HSE06 predicts that a (010)-oriented surface of Cd5S2SeTe2 in Cm, monoclinic (6.5 Å film) has a calculated E_g (direct) of 2.345 eV. rev-vdW-DF2 predicts that a silicon-for-arsenic substitution (4-fold site) in LaIrRhAs2 in Cmme, orthorhombic (1 in 12) has an electronic DOS in a window of about ±0.4 eV centered on the Fermi energy of 0.582 states/eV per atom. vdW-DF-C09 gives Sc substituting for Sn in Sn2TiO4 in P42/mbc (1 in 8) a calculated widest DOS gap near the Fermi level E_F of 0.874 eV and a calculated E_LUMO − E_HOMO of 0.000 eV. As measured, Sn2TiO4 (P42/mbc) has an optical gap of 1.5 eV (roughly, the onset of the photovoltage, at an unstated temperature, by surface photovoltage spectroscopy, on a powder). HSE06+D3(BJ) gives a zinc-for-indium substitution (site 4 of 6) in In3GaSe2S2 in P3m1, trigonal (1 in 18) a calculated widest DOS gap near the Fermi level E_F of 0.907 eV, a calculated E_LUMO − E_HOMO of 0.093 eV, a total spin magnetic moment of the cell of 1 μB and a maximum local spin moment of 0.146 μB. PET-OMat-S (machine-learned potential) predicts that an arsenic-for-tellurium substitution (site 2 of 6) in Be3CdZn2Te6 in P3m1, trigonal (1 in 24) has a substitutional energy of 0.7 eV. r2SCAN gives TaPt in Pmma a lattice parameter a of 13.90 angstrom, a length of lattice vector b of 2.804 angstrom and a unit-cell parameter c of 4.972 angstrom. r2SCAN predicts that a (110)-oriented surface of WRh4Pt4 in I4/mmm, tetragonal (11.5 Å film) has an average distance from each atom to its closest neighbor of 2.650 angstrom, a geometric slab thickness excluding atomic radii of 9.633 angstrom and a shortest interatomic distance of 2.564 angstrom. GAM gives a cadmium-for-gallium substitution (site 2 of 3) in Ca2PtPd3Ga4 in C222, orthorhombic (1 in 12) an electronic DOS in a window of about ±0.4 eV centered on the Fermi energy of 0.463 states/eV per atom.